DFT results

1. A15 PdV3: PET-OMAD-S (machine-learned potential) atomic volume 13.4 Å^3/atom; vs expt.: volume = 14.07 Å³/atom (diffraction)